Simulation summary

When BaPCl (I4mm) (on the lattice of CaPCl) is calculated with optB88-vdW (remark: doubtful), the electronic DOS in a window of about ±0.2 eV centered on the Fermi energy is 0.400 states/eV per atom.
We ran PBE+D3(BJ) on Sb2Se2Te (R-3m) (+1% biaxial strain parallel to (0001)) and found that its a-axis length is 4.150 Å, its length of lattice vector c is 28.27 Å, its calculated density is 6.252 g/cc, its average nearest-neighbor distance is 2.889 Å, its shortest Te–neighbor distance in the first coordination shell is 3.140 Å and its longest Te–X distance (X = first-shell neighbor) is 3.140 Å. As measured, unstrained Sb2Se2Te (tetradymite type, R-3m) has a = 4.115 Å.
When ordered Ga0.5In0.5P (P3m1) is calculated with GW (G0W0 from PBE), the theoretical bandgap is 1.48 eV. Experimentally, Ga0.5In0.5P (alloy, F-43m) has a band gap of 1.9 eV (295 K).
When B2AsSb (P-4m2) is calculated with MACE-MPA-0 (machine-learned potential), the lowest ω_opt(Γ) (< 0 if imaginary) is 127.3 1/cm.
We ran SevenNet-l3i5 (machine-learned potential) on Li2Ge2O5 (Ccc2) and found that its V/N is 13.1 Å^3/atom.
We ran DFT (PBE) on TiNb4C2N3 (R-3m) (at 7.5 GPa) and found that its theoretical bandgap is 0.00 eV.
We ran rev-vdW-DF2 on AuAlAsCl (P3m1) and found that its theoretical bandgap is 0.00 eV.
We ran DFT (PBE) on hexagonal delafossite ScCuO2 (at 3 GPa) and found that its theoretical bandgap is 2.38 eV. Measurements on ScCuO2 (phase not stated) at ambient pressure find an optical gap of 3.3 eV.
When MgZnHgTe3 (Imm2) (+1% biaxial strain parallel to (001)) is calculated with DFT (PBEsol), the V/N is 32.0 Å^3/atom.
We ran DFT (PBE) on Bi2Te (P-3m1) (-0.75% biaxial strain parallel to (0001)) and found that its strain component in the direction normal to (0001) is 0.935 %.
When ordered Si0.125Ge0.875 (P-43m) is calculated with DFT (PBE), the V/N is 23.5 Å^3/atom.
We ran DFT (PBEsol) on Mg3ZnS4 (C2/m) and found that its V/N is 17.0 Å^3/atom.